At the SevenNet-0 (machine-learned potential) level, GaCsCl$_{3}$ in Pm-3m (relaxed from Pm-3m) shows a volume per atom of 28.4 Å3/atom.

At the r2SCAN+D3(BJ) level, C$_{5}$H$_{10}$N$_{2}$O$_{5}$ in C2/c shows a volume per atom of 8.5 Å3/atom. In the lab, it shows a volume of 8.90 Å³/atom (150 K, diffraction).

At the GFN1-xTB (tight binding) level, GaAlP2 in P-4m2 (at 2 GPa) shows a volume per atom of 21.3 Å3/atom.

According to r²SCAN, PbCuSc in P-62m ((10-10) plane strained biaxially by +1.6%) has a volume per atom of 20.3 Å3/atom.

According to HSE, AgLi$_{3}$I$_{4}$ in Pc has a volume per atom of 33.6 Å3/atom.

According to GGA-PBEsol, K$_{2}$Fr$_{4}$ICl$_{5}$ in P-3m1 (pressure: 4 GPa) has a volume per atom of 34.2 Å3/atom.

At the HSE level, Al$_{3}$BN$_{4}$ in Imm2 shows a volume per atom of 9.4 Å3/atom.

At the rev-vdW-DF2 level, dihafnium nitride (Hf$_{2}$N) in P4$_{2}$/mnm shows a volume per atom of 15.3 Å3/atom.